Computed values

tetragonal AlInSb2 [P-4m2, no. 115] was studied in PBEsol, where its bulk modulus equals 48 GPa. trigonal Si3C2Ge [P3m1, no. 156] was studied in PET-MAD-S 1.6 (machine-learned potential), where its bulk modulus equals 148 GPa. In the lab, Ni (Fm-3m) shows a bulk modulus of 177.3 GPa (soft). Ni (nickel) was studied in r2SCAN, where its bulk modulus equals 213 GPa. Measurements on Te (P3121) find a bulk modulus of 23 GPa (298 K). Within PET-MAD-S 1.6 (machine-learned potential), trigonal Te (tellurium) [P3_121, no. 152] is found to have a bulk modulus of 18 GPa. Within rigid-ion Morse (force field), cubic SnTiSr2O6 [Fm-3m, no. 225] is found to have a bulk modulus of 162 GPa. In the lab, La2O3 (P-3m1) shows a bulk modulus of 102 GPa (powder, high-pressure X-ray diffraction). hexagonal lanthanum oxide [P-3m1, no. 164] was studied in PBE, where its bulk modulus equals 114 GPa. Within MACE-MPA-0 (machine-learned potential), tetragonal Ni2PtCoFe6 [P4mm, no. 99] is found to have a bulk modulus of 184 GPa. Within PET-OMAD-S (machine-learned potential), W2VSi3 [Cm] is found to have a bulk modulus of 208 GPa. monoclinic NbBi2Y4SbSe14 [C2/m, no. 12] was studied in SevenNet-0 (machine-learned potential), where its bulk modulus equals 51 GPa. Within PBE, trigonal PbSi2 [P3m1, no. 156] is found to have a bulk modulus of 51 GPa. hexagonal PBr3 (phosphorus tribromide) [P6_3, no. 173] was studied in r2SCAN+D3(BJ), where its bulk modulus equals 8 GPa. Within PET-MAD-S 1.6 (machine-learned potential), cubic Hf2LaNaO6 [Fm-3m, no. 225] (P = 12 GPa) is found to have a bulk modulus of 223 GPa. Within PET-MAD-S 1.6 (machine-learned potential), hexagonal V4HfC3 [P6_3/mmc, no. 194] is found to have a bulk modulus of 189 GPa. orthorhombic InY2N3 [Immm, no. 71] was studied in SevenNet-0+D3(BJ) (machine-learned potential), where its bulk modulus equals 152 GPa. As measured, TaSi2 (P6422) has a bulk modulus of 192.5 GPa (295 K, resonant ultrasound spectroscopy). Within PBEsol, hexagonal TaSi2 (tantalum disilicide) [P6/mmm, no. 191] is found to have a bulk modulus of 174 GPa. hexagonal NbTaC2 [P-6m2, no. 187] was studied in PBEsol, where its bulk modulus equals 261 GPa.